Task: estimate the PBEsol result for Ca2Al4SnGe in Cmmm, orthorhombic.
Answer: V/N 20.4 Å³/atom

Measurements on PbS (Fm-3m) find a volume of 25.86 Å³/atom (120 K, diffraction).
Q: What does PBEsol give for galena (PbS) in Fm-3m, cubic?
A: The V/N is 25.7 Å³/atom.

Task: estimate the PBEsol result for V3Mo3Si2 in R-3, rhombohedral (SL with (m, n) = (2, 2)).
Answer: V/N 13.4 Å³/atom

Task: estimate the r2SCAN result for CsAuHgTeSe in Aem2 (1 + 1 superlattice).
Answer: V/N 35.1 Å³/atom